Simulation summary

We ran HSE06 on eta-AuSn4 (No. 68) (started as Ccce) and found that its theoretical E_gap is 0.00 eV.

When chalcopyrite CuBS2 is calculated with r2SCAN, the theoretical E_gap is 1.96 eV. Experiment gives it a band gap of 3.61 eV (powder, UV-Vis diffuse reflectance).

We ran HSE06@PBE on GaAlN2 (No. 8) (-2.4% biaxial strain in the (001) plane) and found that its theoretical E_gap is 4.46 eV.

We ran SCAN on silver dicyanamide (No. 62) (+3% biaxial strain in the (001) plane) and found that its theoretical E_gap is 4.02 eV.